Simulation summary

When orthorhombic Ga1 Sb1 Te1 Zn1 (Pmn21, no. 31) (NSP calculation) is calculated with r2SCAN+rVV10, the volume per atom is 28.3 Å³/atom.
When orthorhombic strontium copper fluoride SrCuF4 (Pnma, no. 62) is calculated with r2SCAN+rVV10, the volume per atom is 13.6 Å³/atom. When SrCuF4 (I4/mcm) is measured, the volume is 14.16 Å³/atom (diffraction).
When orthorhombic rhodium palladium zinc telluride Rh3Pd5Zn6Te (Pmm2, no. 25) is calculated with DFT (r2SCAN), the volume per atom is 14.8 Å³/atom.
When orthorhombic Bi2 S1 Se2 (Pnma, no. 62) is calculated with r2SCAN+rVV10, the volume per atom is 27.5 Å³/atom.
We ran r2SCAN+U+rVV10 on MnCrHfO7 (P-3) and found that its volume per atom is 12.2 Å³/atom.
We ran DFT (r2SCAN) on rhombohedral Ba2RhPd intermetallic (R-3m, no. 166) and found that its volume per atom is 38.1 Å³/atom.
We ran DFT (r2SCAN) on Sr3La5Mn4Ta4O24 (P1) and found that its volume per atom is 13.2 Å³/atom.
We ran r2SCAN+rVV10 on trigonal Al3 As1 S3 (P3m1, no. 156) and found that its volume per atom is 20.4 Å³/atom.
We ran DFT (r2SCAN) on monoclinic potassium tin chloride K3SnCl5 (P21/c, no. 14) and found that its volume per atom is 29.8 Å³/atom.
We ran r2SCAN+rVV10 on trigonal Mo2 Se1 Te3 (P3m1, no. 156) and found that its volume per atom is 24.3 Å³/atom.
We ran DFT (r2SCAN) on trigonal C8 Na1 O6 Ta3 Ti9 (P31m, no. 157) and found that its volume per atom is 11.9 Å³/atom.
We ran r2SCAN+rVV10 on orthorhombic cesium copper tin sulfide CsCuSnS3 (P2221, no. 17) and found that its volume per atom is 24.9 Å³/atom.
We ran rev-vdW-DF2 on BiMg2ZnTe5 (P3m1) and found that its volume per atom is 33.5 Å³/atom.
We ran DFT (r2SCAN) on trigonal titanium tantalum mercury nitride Ti2TaHg2N2 (P-3m1, no. 164) and found that its volume per atom is 14.7 Å³/atom.
We ran r2SCAN+rVV10 on monoclinic Al4 B6 O15 (P21, no. 4) and found that its volume per atom is 9.0 Å³/atom.
When rhombohedral gallium zirconium telluride Ga2ZrTe4 (R3m, no. 160) is calculated with rev-vdW-DF2, the volume per atom is 30.2 Å³/atom.